Task: estimate the DFT (r2SCAN) result for Zn2ScTi2NbO10 (space group Pbcm, #57).
Answer: bulk modulus 175 GPa

Q: What does DFT (r2SCAN) give for the (221) facet of aluminum rhodium fluoride AlRhF6 (space group Fm-3m, #225)?
A: The surface energy is 1.01 J/m2.

Task: estimate the DFT (r2SCAN) result for TiSb2 (space group I4/mcm).
Answer: net moment 0.00 μB/atom

Task: estimate the DFT (r2SCAN) result for the indium sulfide InS (space group Pbca, #61).
Answer: volume 26.2 Å³/atom
In the lab, InS (Pnnm) shows a volume of 23.29 Å³/atom (diffraction).

Q: What does r2SCAN+U+rVV10 give for VMoO5 (space group P4/n)?
A: The shear modulus is 37 GPa and the Young's modulus is 83 GPa.

Q: What does DFT (r2SCAN) give for the (112) facet of lanthanum molybdenum sulfide La2Mo3S12 (space group P-421m, #113) (remark: perhaps lowered by a distortion)?
A: The surface energy is 0.25 J/m2.

Q: What does DFT (r2SCAN) give for the vanadium oxide V2O5 (space group P-3m1, #164)?
A: The volume is 19.2 Å³/atom.
In the lab, V2O5 (Pmmn) shows a volume of 12.91 Å³/atom (diffraction).

Q: What does DFT (r2SCAN) give for Cr5Se8 (space group C2/m)?
A: The bulk modulus is 40 GPa.